Calculations on FePt3Ni3 in Cm with DFT-PBEsol yield a volume of 12.9 Å³ per atom. With SevenNet-0 (machine-learned potential), we obtain for SnY2La2GeO in Cmcm, orthorhombic a volume of 26.0 Å³ per atom. Calculations on Pt2IrB2 in C2/m, monoclinic with PET-OMat-S (machine-learned potential) yield a volume of 12.4 Å³ per atom. With SevenNet-l3i5 (machine-learned potential), we obtain for MoCaBa2O6 in C2/m, monoclinic a volume of 15.4 Å³ per atom. When MoCaBa2O6 (Fm-3m) is measured, the volume is 14.71 Å³/atom (diffraction).